Calculations on WPdGe (space group P4/nmm, #129) with rev-vdW-DF2 yield a heat of formation of 0.08 eV atom⁻¹. Calculations on PbGeS₂ (space group Pmc2₁, #26) (uniaxial [100] strain of -0.5%) with rev-vdW-DF2 yield a V/N of 23.3 Å3/atom. Calculations on Hf₂ZrTiO₈ (space group Cm, #8) (-2% biaxial strain parallel to (010)) with r2SCAN yield a d_max from Ti to its first coordination shell of 2.035 Å and an out-of-plane strain normal to (010) of 1.444 %. Calculations on VSi (space group Amm2, #38) with MACE-MPA-0 (machine-learned potential) (remark: doubtful: it relaxed to a cell whose proportions differ from the given one's by over 8%) yield a V/N of 13.0 Å3/atom. With rev-vdW-DF2, we obtain for SnPb₄SSe₄ (space group I4mm, #107) a heat of formation of -0.56 eV atom⁻¹. With PBEsol, we obtain for yavapaiite-type BaGeP2O8 (space group C2/m) (-1% uniaxial strain along [100]) a total energy per atom referenced to zero strain of 0.525 meV/atom and a σ (uniaxial, tension positive) of -0.934 GPa. Calculations on a sheet of GeTe with r2SCAN yield an E_vac − E_CBM of 3.31 eV. Calculations on Nb₂CoAl (space group F4̄3m, #216) with MACE-MPA-0 (machine-learned potential) yield a bulk modulus K of 158 GPa. With PBE, we obtain for YPbPS (space group P4/mmm) (-1.2% biaxial strain in the (001) plane) (remark: without LO-TO splitting) a highest Γ-point phonon frequency of 214 cm-1. Calculations on Al₃PAs₂ (space group Imm2, #44) (in the unit cell of Ga₃PAs₂) with PBEsol yield a bulk modulus K of 82 GPa. With PBE, we obtain for fcc nickel an average DOS within approximately ±0.2 eV of the Fermi level of 1.698 states/eV per atom, a ⟨vF⟩ of 2.772 10⁵ m/s, a spin polarization P close to the Fermi level of -79.83 %, a G_VRH of 93.46 GPa, a VRH-averaged elastic modulus E of 241.9 GPa and a C11 of 273.9 GPa. In the lab, it shows a shear modulus of 78 GPa (approximate value), a Young's modulus of 210 GPa (approximate) and a C11 of 246.5 GPa (fcc). Calculations on AuInSbCl (space group R3m, #160) (at a pressure of 1.5 GPa) with LAK yield an average DOS within approximately ±0.2 eV of the Fermi level of 0.490 states/eV per atom and a ⟨vF⟩ of 5.704 10⁵ m/s. Calculations on thortveitite-type YPS with PBE (remark: doubtful) yield a harmonic average of the effective mass of holes over crystal directions of 2.574 mₑ. With SCAN, we obtain for LaIr2Si2 (space group I4/mmm) an average DOS within approximately ±0.2 eV of the Fermi level of 0.304 states/eV per atom. Calculations on Cd₅S₂SeTe₂ (space group I4̄m2, #119) (+2.4% strain along [001], no Poisson relaxation) with AM05 yield a total energy per atom referenced to zero strain of 3.062 meV/atom and a σ (uniaxial, tension positive) of 1.353 GPa. With PET-OMat-S (machine-learned potential), we obtain for β-NaFeO2-type magnesium silicon nitride (uniaxial [100] strain of +1%) a total energy per atom referenced to zero strain of 0.819 meV/atom and a σ (uniaxial, tension positive) of 2.465 GPa. Calculations on RhCuAl2 (space group P4mm) with LDA (remark: doubtful: it includes the strain energy of another functional's geometry) yield a heat of formation of -0.49 eV atom⁻¹. Calculations on Y₄InN₅ (space group R3̄m, #166) (in the unit cell of Sc₄InN₅) with PBEsol yield a harmonic average of the effective mass of holes over crystal directions of 0.397 mₑ. Calculations on Mo₂SeTe₃ (space group P3m1, #156) with rev-vdW-DF2 yield a theoretical band gap of 0.56 eV. Calculations on double perovskite Ba₂LiOsO₆ (+0.75% biaxial strain parallel to (111)) with PET-OMat-S (machine-learned potential) yield a V/N of 13.9 Å3/atom. In experiments on unstrained Ba2LiOsO6 (Fm-3m), the volume is 13.31 Å³/atom (diffraction). With r2SCAN, we obtain for MgZn (space group Fd-3m) an average DOS within approximately ±0.2 eV of the Fermi level of 0.309 states/eV per atom and a ⟨vF⟩ of 11.29 10⁵ m/s. With PBEsol, we obtain for SrIn₂Ag (space group P4/mmm, #123) (uniaxial [100] strain of +1.5%) a min. optical phonon freq. at Γ (imag. as negative) of 70.47 cm-1. Calculations on NbW2ReSe8 (space group Pmm2) with HSEsol yield a theoretical band gap of 1.18 eV. With PBE, we obtain for TiTaCr2N4 (space group P2/m) (at 2.5 GPa) a magnetic moment per atom of 0.45 μ_B/atom.